Calculated properties

Zn4Se3Te in #25, Cl_Te defect, substituted fraction x = 1/4; EV93; computed largest eigenvalue gap in the neighborhood of the Fermi level 1.435 eV; computed E_gap (HOMO-LUMO) 0.000 eV
Nb3AgO8 in #8; DFT-HSE06; computed largest eigenvalue gap in the neighborhood of the Fermi level 3.180 eV; computed E_gap (HOMO-LUMO) 3.180 eV
CsNa2SbSe4 in I-42m, As substituting for Se, 1 in 16; HLE16; computed largest eigenvalue gap in the neighborhood of the Fermi level 1.107 eV; computed E_gap (HOMO-LUMO) 1.107 eV
h-BN in P63/mmc, Ga substituting for B, 12.5% Ga; rVV10; computed largest eigenvalue gap in the neighborhood of the Fermi level 1.954 eV; computed E_gap (HOMO-LUMO) 1.954 eV; vs lab value: undoped BN (hexagonal, P63/mmc): band gap = 6.0 eV (direct)
Mn3Rb2S4 in #12; DFT-HSE06 (remark: not the ground state); computed largest eigenvalue gap in the neighborhood of the Fermi level 2.261 eV; computed E_gap (HOMO-LUMO) 2.261 eV; highest spin moment of any atom 4.442 μ_B
Cd6S5Se in #115, In_Cd defect (site 1 of 3), substituted fraction x = 1/12; DFT-HSE06; computed largest eigenvalue gap in the neighborhood of the Fermi level 1.420 eV; computed E_gap (HOMO-LUMO) 0.000 eV
Cs4In2SeCl9 in Cm, far pair; DFT-HSE06 (remark: doubtful); computed largest eigenvalue gap in the neighborhood of the Fermi level 1.576 eV
Zr4Sr3BaO12 in #6, Sn_Zr defect (site 1 of 2), substituted fraction x = 1/8; B3LYP; computed largest eigenvalue gap in the neighborhood of the Fermi level 5.603 eV; computed E_gap (HOMO-LUMO) 5.603 eV
AlGa5InSb7 in #8, dopants on mutually distant sites; DFT-r2SCAN; computed largest eigenvalue gap in the neighborhood of the Fermi level 0.431 eV; computed E_gap (HOMO-LUMO) 0.431 eV
Ga3In4As7 in #1, neutral V_Ga defect (site 3 of 3), periodic cell with 28 atoms; DFT-HSE06; computed largest eigenvalue gap in the neighborhood of the Fermi level 0.393 eV; computed E_gap (HOMO-LUMO) 0.000 eV
Ge4Si in #8; DFT-r2SCAN; computed largest eigenvalue gap in the neighborhood of the Fermi level 0.681 eV; computed E_gap (HOMO-LUMO) 0.681 eV; vs lab value: Ge0.8Si0.2 (diamond, random alloy, Fd-3m): band gap = 0.85 eV (300 K)
In6N5As in #8, neutral V_In defect (site 3 of 4), periodic cell with 36 atoms; DFT-HSE06; computed largest eigenvalue gap in the neighborhood of the Fermi level 0.377 eV; computed E_gap (HOMO-LUMO) 0.000 eV
BiLuO4 in #15, neutral He_i defect, periodic cell with 24 atoms; SCAN+rVV10; computed largest eigenvalue gap in the neighborhood of the Fermi level 3.194 eV; computed E_gap (HOMO-LUMO) 1.113 eV
BiKSSe in #160, neutral Se_i defect, periodic cell with 28 atoms; DFT-HSE06; computed largest eigenvalue gap in the neighborhood of the Fermi level 1.588 eV; computed E_gap (HOMO-LUMO) 1.588 eV
SrHOI in #12, neutral V_Sr defect, periodic cell with 32 atoms; HSE03 (remark: doubtful: the moment doesn't fit the electron count, so bands are partly filled on this k-mesh); computed largest eigenvalue gap in the neighborhood of the Fermi level 4.191 eV; computed E_gap (HOMO-LUMO) 0.000 eV; net spin magnetization integrated over the cell 1 μ_B; highest spin moment of any atom 0.564 μ_B
GdKTe2 in #166; DFT-HSE06 (remark: doubtful: the k-points may have missed a band edge, or a crossing of bands); computed largest eigenvalue gap in the neighborhood of the Fermi level 2.375 eV; computed E_gap (HOMO-LUMO) 2.375 eV
1T-PtS2; HISS; computed largest eigenvalue gap in the neighborhood of the Fermi level 1.489 eV; computed E_gap (HOMO-LUMO) 1.489 eV; vs lab value: band gap = 0.95 eV
InSc3Y2N6 in #47, Mg_In defect, substituted fraction x = 1/4; DFT-HSE06; computed largest eigenvalue gap in the neighborhood of the Fermi level 1.371 eV; computed E_gap (HOMO-LUMO) 0.000 eV
PdMg2O4 in #74; DFT-HSE06; computed largest eigenvalue gap in the neighborhood of the Fermi level 2.434 eV; computed E_gap (HOMO-LUMO) 2.434 eV
AlScO3 perovskite in #62, P_Al defect, substituted fraction x = 1/8; DD-RSH-CAM; computed largest eigenvalue gap in the neighborhood of the Fermi level 5.233 eV; computed E_gap (HOMO-LUMO) 5.233 eV
PbTiO3 in C2/c; RS-DDH; computed largest eigenvalue gap in the neighborhood of the Fermi level 4.400 eV; computed E_gap (HOMO-LUMO) 4.400 eV
AgCuCdSnSe4 in I-4; DFT-HSE06; computed largest eigenvalue gap in the neighborhood of the Fermi level 0.698 eV; computed E_gap (HOMO-LUMO) 0.698 eV
Cd2OS in #62, neutral V_S defect, periodic cell with 32 atoms; DD-r2SCANH; computed largest eigenvalue gap in the neighborhood of the Fermi level 1.181 eV; computed E_gap (HOMO-LUMO) 1.181 eV
Cs2NH5 in #8; RS-DDH; computed largest eigenvalue gap in the neighborhood of the Fermi level 5.248 eV; computed E_gap (HOMO-LUMO) 5.248 eV
ZnP2 in #33, As_P defect (site 1 of 2), substituted fraction x = 1/16; DFT-HSE06; computed largest eigenvalue gap in the neighborhood of the Fermi level 2.076 eV; computed E_gap (HOMO-LUMO) 2.076 eV; vs lab value: undoped ZnP2 (β): band gap = 1.6 eV (single crystal, direct, forbidden transition, E perpendicular to c, optical absorption)
Al3In3P4As2 in #156; DFT-r2SCAN; computed largest eigenvalue gap in the neighborhood of the Fermi level 1.415 eV; computed E_gap (HOMO-LUMO) 1.415 eV
SnWS4 in #164; HSE06+D3(BJ); computed largest eigenvalue gap in the neighborhood of the Fermi level 0.331 eV; computed E_gap (HOMO-LUMO) 0.331 eV
Ge6SSe3Te2 in #1; DFT-PBEsol; computed largest eigenvalue gap in the neighborhood of the Fermi level 0.317 eV; computed E_gap (HOMO-LUMO) 0.317 eV
SnGeO4 in #65, Se_O defect (next to 2 Ge and 1 Sn), substituted fraction x = 1/16; PBE0; computed largest eigenvalue gap in the neighborhood of the Fermi level 1.939 eV; computed E_gap (HOMO-LUMO) 1.939 eV
Al3In4P6As in #160; DFT-HSE06; computed largest eigenvalue gap in the neighborhood of the Fermi level 1.849 eV; computed E_gap (HOMO-LUMO) 1.849 eV
Mg2SiO4 in Cmc21; HSE12; computed largest eigenvalue gap in the neighborhood of the Fermi level 7.465 eV; computed E_gap (HOMO-LUMO) 7.465 eV; vs lab value: Mg2SiO4 (forsterite, olivine, Pnma): band gap = 8.8 eV (approximate)
Y4K8Sb4Se15I in #8; DFT-HSE06; computed largest eigenvalue gap in the neighborhood of the Fermi level 1.844 eV; computed E_gap (HOMO-LUMO) 0.000 eV